Simulation summary

With DFT (PBEsol), we obtain for the (11-20) surface of Ni2AsI (space group P-6m2) (7.5 Å film) an average DOS within approximately ±0.2 eV of the Fermi level of 0.636 states/eV per atom. With DFT (PBEsol), we obtain for tetragonal ordered Sn0.75Si0.25 (space group P-4m2) a Voigt–Reuss–Hill shear modulus of 27.03 GPa, a VRH Young's modulus of 68.67 GPa and an enthalpy of mixing ΔH_mix with respect to pure Fd-3m silicon and Fd-3m tin of 103.0 meV/atom. Calculations on hexagonal tantalum niobium nitride Ta2NbN3 (space group P-62c) with DFT (PBEsol) yield a lattice parameter a of 5.184 Å and a c-axis lattice parameter of 5.792 Å. Calculations on an atomically thin sheet of monoclinic AgSbBr4 (space group P2/m) (3-layer) with PBE+D3(BJ) yield a VBM depth below vacuum of 6.03 eV. Calculations on an O_{i}^0 center in hexagonal close-packed rhenium (36-atom simulation cell) with DFT (PBE) yield a maximum atomic displacement in the host lattice of 0.428 Å. Calculations on the (110) surface of zinc-blende GaSb (space group F-43m) (8.8 Å film) with DFT (PBEsol) (remark: doubtful: it includes the strain energy of another functional's geometry) yield a γ_surf of 0.57 J m-2. Calculations on the (11-20) surface of FeCo3 (space group P-6m2) (4.9 Å film) with EAM (force field) yield a γ_surf of 2.16 J m-2. With DFT-LDA, we obtain for trigonal Ga3PAsSb(11-20) (space group P3m1) (6.0 Å slab) (remark: doubtful: the gap is so narrow that the bands may be crossed or inverted) a theoretical minimum vertical band gap of 0.252 eV. With DFT (PBE), we obtain for a Sb_{Ge} center (next to 1 Si and 3 Sn) in trigonal SnSi2Ge3 (space group P3m1) (substituted fraction x = 1/12) an energy of substitution of 0.75 eV. Calculations on the (001) surface plane of monoclinic Zn2Al5 intermetallic (space group C2/m) (8.3 Å slab) with DFT (PBE) yield a γ_surf of 0.94 J m-2. With DFT (PBE), we obtain for the (010) surface of TaNb2N3 (space group Cm) (8.8 Å film) an electron work function of 4.24 eV. Calculations on trigonal ordered Sn0.25Si0.75C(11-20) (space group P3m1) (8.0 Å slab) with DFT (PBEsol) yield a γ_surf of 2.22 J m-2. Calculations on rhombohedral ordered Mg0.5Hg0.5Se0.5Te0.5 (space group R3m) with DFT (PBEsol) (remark: without LO-TO splitting) yield a highest phonon wavenumber at q = 0 (without LO–TO splitting) of 271 cm⁻¹. With PET-OMAD-S (machine-learned potential), we obtain for FeB-type titanium monosilicide(100) (space group Pnma) (16.3 Å slab) a γ_surf of 2.49 J m-2. Calculations on the (010) surface of CuAl3 (space group R-3m) (5.6 Å film) with EAM (force field) yield a γ_surf of 1.18 J m-2. With DFT-LDA, we obtain for an atomically thin sheet of Ga6Te2SeS3 (remark: doubtful: it includes the strain energy of another functional's geometry) an E_form of -0.50 eV per atom. Experimentally, W0.5Mo0.5SSe (alloy, P63/mmc) has an optical gap of 1.74 eV (nanostructure, UV-Vis absorbance). Calculations on monoclinic ordered W0.5Mo0.5SSe (space group Pm) with HSE06 hybrid DFT yield a theoretical widest band gap in the vicinity of the Fermi level of 1.322 eV and a theoretical HOMO-LUMO gap of 1.322 eV. With HSE06@PBE, we obtain for the (100) surface plane of tetragonal KAlF4 (potassium tetrafluoroaluminate) (space group I-4m2) (11.0 Å slab) a VBM depth below vacuum of 10.68 eV. Calculations on cubic tin lead telluride SnPb3Te4 (space group Pm-3m) with SevenNet-l3i5 (machine-learned potential) yield an E_form of -0.39 eV per atom. With DFT (PBE), we obtain for Al2AsP (space group P3m1) a theoretical bandgap energy of 1.71 eV. Calculations on monoclinic ordered Zr0.5Ti0.5O2(010) (space group Pc) (14.9 Å slab) with DFT (PBEsol) yield a VBM depth below vacuum of 7.17 eV. With DFT (PBEsol), we obtain for monoclinic ordered Ge0.5Si0.5O2(100) (space group P2_1) (4.3 Å slab) an E_vac − E_CBM of 4.12 eV. With PBE+D4, we obtain for monoclinic ordered CdSe0.1S0.1Te0.8 (space group Pm) a V/N of 33.3 A^3/atom. Calculations on an Al_{Ni} center in rhombohedral zinc nickel oxide ZnNi3O4 (space group R-3m) (substituted fraction x = 1/12) with DFT (PBEsol) yield an energy of substitution of -4.23 eV.